{"compound": "trigonal Cu7 In4 Ni1", "space_group": "P3̄m1, trigonal", "method": "PET-OMat-S (machine-learned potential)", "atomic volume [Å3/atom]": 15}
{"compound": "4H-SiC", "space_group": "P63mc", "system": "-1.5% biaxial strain in the (0001) plane", "method": "Vashishta (force field)", "atomic volume [Å3/atom]": 10, "experiment": "unstrained SiC (24-layer polytype, R3m): volume 10.37 Å³/atom (diffraction)"}
{"compound": "cubic Ag2 Cd1 Mg1", "space_group": "Fm3̄m, cubic", "method": "GGA-PBEsol", "softest optical mode frequency at q = 0 (negative if unstable) [cm^-1]": 93.65}
{"compound": "rhombohedral Co3 Ir1 Si4", "space_group": "R3, rhombohedral", "method": "DFT-LDA", "remark": "doubtful: it includes the strain energy of another functional's geometry", "ΔEf [eV/atom]": -0.7}
{"compound": "MgAu2SnS4", "space_group": "I-4", "method": "PET-OMAD-S (machine-learned potential)", "ΔEf [eV/atom]": -0.4}
{"compound": "tetragonal C2 Fe5 Ga1", "space_group": "I4/mcm, tetragonal", "method": "GGA-PBE", "total magnetic moment per atom [μ_B/atom]": 1.1}
{"compound": "Hf1 Se2 Ta1 Te2", "system": "atomically thin sheet, +4% uniaxial strain along the shortest lattice vector", "method": "GGA-PBE", "density of states within about 0.2 eV of the Fermi energy [states/eV per atom]": 0.479}
{"compound": "HfZr4N5", "space_group": "R-3m", "system": "+1% biaxial strain in the (0001) plane", "method": "PET-OMat-S (machine-learned potential)", "atomic volume [Å3/atom]": 12}